Simulation summary

Crystal & Space group & Case & Theory & Remark & Atomic volume [Å^3/atom] & experimental value \\
\hline
cubic intermetallic Ti$_3$Ni$_5$ & No. 229 & - & PBEsol & - & 12 & - \\
zinc-blende SiGe & F-43m & +3.6% biaxial strain in the (110) plane & SCAN & - & 23 & - \\
rhombohedral gold aluminum selenide AuAlSe$_2$ & No. 160 & - & PBEsol & - & 25 & - \\
hexagonal NbSbBr & No. 187 & (0001) biaxial strain, ε = -0.5% & rev-vdW-DF2 & - & 23 & - \\
rhombohedral bismuth ruthenium iron oxide Bi$_2$RuFeO$_6$ & No. 146 & (0001) biaxial strain, ε = -1.2% & MACE-MPA-0 (machine-learned potential) & - & 13 & - \\
trigonal ordered In$_{0.75}$Ga$_{0.25}$Se & No. 156 & -1% axial strain in the [0001] direction & LDA & - & 27 & - \\
tetragonal ordered Ta$_{0.5}$Nb$_{0.5}$Se$_4$ & No. 89 & - & PBEsol & - & 22 & - \\
orthorhombic Be$_2$SbTaAs$_4$ & No. 25 & - & r2SCAN & - & 22 & - \\
trigonal PbSi$_3$C$_2$Ge$_2$ & No. 156 & under 6 GPa & rev-vdW-DF2 & - & 16 & - \\
RuNi3Si8 & C2/m & - & PET-OMat-S (machine-learned potential) & - & 14 & - \\
orthorhombic perovskite BaTiO$_3$ & - & +3% axial strain in the [100] direction & rigid-ion Morse (force field) & doubtful & 13 & unstrained BaTiO3 (Amm2): volume 12.85 Å³/atom (diffraction) \\
orthorhombic ordered Sn$_{0.5}$Ge$_{0.25}$Si$_{0.25}$O$_2$ & No. 65 & (010) biaxial strain, ε = -1% & PBEsol & - & 10 & - \\
orthorhombic HfSiC$_2$ & No. 25 & - & LDA & - & 12 & - \\
cubic perovskite YAlO$_3$ & - & - & PBEsol & - & 10 & YAlO3 (P63/mmc): volume 12.34 Å³/atom (diffraction) \\
monoclinic titanium tungsten nickel silicide Ti$_2$WNiSi$_4$ & No. 6 & - & MACE-MPA-0 (machine-learned potential) & - & 14 & - \\
TaW3C2N2 & Pmm2 & - & MACE-MPA-0 (machine-learned potential) & - & 10 & - \\
tetragonal cesium gallium rhenium oxide CsGaRe$_2$O$_6$ & No. 123 & (001) biaxial strain, ε = -2% & PBEsol & - & 13 & - \\
cubic PbZrO3 & Pm-3m & - & PBEsol & - & 14 & PbZrO3 (Pbam): volume 14.25 Å³/atom (300 K, diffraction) \\
hexagonal Pt$_4$GeHf & No. 187 & - & PBEsol & - & 16 & - \\
InN & P-6m2 & - & TPSS & - & 13 & InN (P63mc): volume 15.39 Å³/atom (diffraction) \\
monoclinic In$_5$GaP$_3$As$_3$ & No. 8 & - & PBEsol & - & 26 & - \\
TiSiO4 & P-6m2 & -0.5% uniaxial strain along [11-20] & LDA & - & 20 & - \\
tetragonal gold chloride AuCl & No. 139 & - & optB88-vdW & - & 22 & - \\
orthorhombic SnGe$_2$TiO$_8$ & No. 35 & - & PBEsol & - & 10 & - \\